According to MACE-MPA-0 (machine-learned potential), CaCd₂GeSi in I4mm, No. 107 has a cell volume per atom of 22.3 A^3/atom.
At the LDA level, Ba₆In₂ON in Fm3̄m, No. 225 shows a cell volume per atom of 31.6 A^3/atom.
At the PBEsol level, ordered Ca₂NCl₀.₅I₀.₅ in P6̄m2, No. 187 (ε_[112̄0] = -3%, uniaxial) shows a cell volume per atom of 19.9 A^3/atom.
At the HSE12s level, HfPtPd₂ in P4/mmm, No. 123 shows a cell volume per atom of 15.8 A^3/atom.
According to PBEsol, ordered Mg₀.₂₅Zn₀.₂₅Cd₀.₂₅Hg₀.₂₅Se in I4̄, No. 82 has a compression modulus of 53 GPa.
At the AM05 level, Mg3HgS3Se in Cm shows an electron effective mass of 0.19 m0.
According to r2SCAN, AgMg₂GaTe₄ in I4̄2m, No. 121 has a wavenumber of the lowest-lying optical phonon at the Brillouin zone centre (negative if imaginary) of 40.11 1/cm, a κ_L perpendicular to c at 300 K of 2.856 W m-1 K-1 and a lattice thermal conductivity (κ_xx + κ_yy + κ_zz)/3 at 300 K with one isotope per element of 2.884 W m-1 K-1.
At the r²SCAN+SOC level, Zr4CO3 in P2/m (on the lattice of Zr4CN3) shows a DOS within ~0.2 eV of E_F of 0.340 states/eV per atom.
According to r²SCAN+D3(BJ), Hf₂Sn₃S₁₀ in P3̄m1, No. 164 (sheared by +1.8% between the [112̄0] and [0001] axes) has a wavenumber of the lowest-lying optical phonon at the Brillouin zone centre (negative if imaginary) of 12.27 1/cm.
According to DD-RSH-CAM, SrSnBr₆ in Fm3̄m, No. 225 has a calculated VBM–CBM gap of 3.65 eV.
According to r²SCAN+D4, Na₂TeSOF₄ in Cm, No. 8 (remark: doubtful: it includes the strain energy of another functional's geometry) has a ΔE_f of -1.95 eV/atom.
At the revTPSS level, C54 RuAl₂ (pressure: 2 GPa) shows a cell volume per atom of 13.6 A^3/atom.
At the SevenNet-0 (machine-learned potential) level, Na3LiSr2O4 in Cm shows a Hill shear modulus of 36.31 GPa, an E_Hill of 89.63 GPa, a frequency of the highest optical mode at Γ in the computed cell of 440.4 1/cm, an enthalpy of mixing ΔH_mix from the P3̄m1 end members Na₂SrO₂ and Li₂SrO₂ of 16.48 meV/atom, an isotropic Poisson ratio (VRH) of 0.234 and a polycrystalline P-wave velocity of 5.501 km/s.
At the r2SCAN level, CaNiZn₄ in P6̄m2, No. 187 (cell parameters taken from CaNiCu₄) shows an avg. NN distance r_NN of 2.520 angstrom and a mean distance between the Zn site and its first-shell neighbors of 2.477 angstrom.
According to HSE06, Ir2CuAl in Fm-3m has a cell volume per atom of 13.1 A^3/atom.
According to PBEsol, FeCoSnSi₃ in C2, No. 5 has a DOS within ~0.4 eV of E_F of 0.627 states/eV per atom, a Hill shear modulus of 89.54 GPa, an E_Hill of 228.7 GPa, a frequency of the highest optical mode at Γ in the computed cell of 368.6 1/cm, an enthalpy of mixing ΔH_mix from the I422 end members FeCoSn₄ and FeCoSi₄ of 126.5 meV/atom and an isotropic Poisson ratio (VRH) of 0.277.
At the SG4 level, KN3 in R-3m shows a hole eff. mass (directional harmonic avg.) of 2.422 m0.
According to rVV10, MnC₂N₂S₂ in P1̄, No. 2 has a ΔE_f of -0.04 eV/atom.
At the PBEsol level, AgHg₂ScSe₃S in Cm, No. 8 (remark: without LO-TO splitting) shows a highest optical phonon frequency at Γ of 332 1/cm.
According to PBEsol+DMFT, NbPt₂ in Immm, No. 71 (ε_[010] = +2%, uniaxial) has a maximum long-time d-shell magnetic moment in the paramagnetic phase of 0.070 Bohr magnetons, a largest instantaneous d-shell magnetic moment of 1.720 Bohr magnetons and a QP mass enhancement of 1.060.
According to GW (G0W0 from r²SCAN), Ag₂GeS₃ in Cmc2₁, No. 36 has a calculated direct gap E_g,dir of 1.591 eV. Experiment gives Ag2GeS3 (Cmc21) a smallest direct gap of 2.13 eV (powder, UV-vis diffuse reflectance).
According to PBEsol, VRu2Si in Fm-3m (remark: not the ground state) has a cell volume per atom of 12.7 A^3/atom.
At the PBEsol level, Ag2Ga2S3Te in C2 (remark: without LO-TO splitting) shows a highest optical phonon frequency at Γ of 337 1/cm.
According to SevenNet-l3i5 (machine-learned potential), Rb2P2SO5 in Imm2 has a wavenumber of the lowest-lying optical phonon at the Brillouin zone centre (negative if imaginary) of -64.01 1/cm.